First-principles data

rVV10 run on orthorhombic lead(II) oxide (PbO) (Pnma), under 1 GPa finished: V/N = 18.9 A^3/atom; vs measured: PbO (P4/nmm) at ambient pressure: volume = 19.65 Å³/atom (30 K, diffraction)
vdW-DF2 run on hexagonal GaCdSc (P-6m2) finished: V/N = 21.6 A^3/atom
PBEsol run on tetragonal SnZrTe4 (I-4) finished: V/N = 36.0 A^3/atom
MS1 run on tetragonal PbCa3S4 (P4/mmm), under 6 GPa finished: V/N = 22.5 A^3/atom
HSE06 run on monoclinic Bi2Sc3Te (C2/m) finished: V/N = 26.3 A^3/atom
PET-OMat-S (machine-learned potential) run on trigonal Sn4Ge2SeTe5 (P3m1) finished: V/N = 30.8 A^3/atom
OFR2 run on tetragonal Lu2SbO2 (I4/mmm) finished: V/N = 18.0 A^3/atom
SCAN+rVV10 run on cubic AlWTaTi (F-43m) finished: V/N = 16.1 A^3/atom